Simulation summary

Formula & Symmetry & Case & Method & Average volume per atom [Å³ per atom] & measured \\
\hline
NaCd13 & Fm-3c & - & PBEsol & 22.8 & - \\
ZnSe (zinc selenide) & P63/mmc & - & PBE+D3(BJ) & 18.6 & ZnSe (F-43m): volume = 22.76 Å³/atom (diffraction) \\
α-quartz silica & P3121 & - & BKS (force field) & 12.7 & volume = 12.57 Å³/atom (diffraction) \\
TlAlPAs & P3m1 & - & PBE & 25.7 & - \\
NiAs-type MoN & P63/mmc & +1.5% uniaxial strain along [1-100] & PBE & 10.1 & unstrained MoN (P63mc): volume = 10.01 Å³/atom (diffraction) \\
MgAl2O4 & Cmcm & - & PBEsol & 8.6 & MgAl2O4 (Fd-3m): volume = 9.45 Å³/atom (diffraction) \\
Hf3Si3N8 & Imm2 & at 16 gigapascals & r2SCAN & 10.4 & - \\
WZrSe3Te & P3m1 & - & rev-vdW-DF2 & 23.9 & - \\
AlTaO4 & Cmmm & - & r2SCAN & 10.3 & AlTaO4 (C2/m): volume = 11.73 Å³/atom (diffraction) \\
LuSe & P63/mmc & - & PET-OMAD-S (machine-learned potential) & 21.9 & LuSe (Fm-3m): volume = 21.67 Å³/atom (diffraction) \\
Zn4SSeTe2 & P2/m & - & MACE-MPA-0 (machine-learned potential) & 20.8 & - \\
NiCdIn8 & C222 & - & revPBE & 26.5 & - \\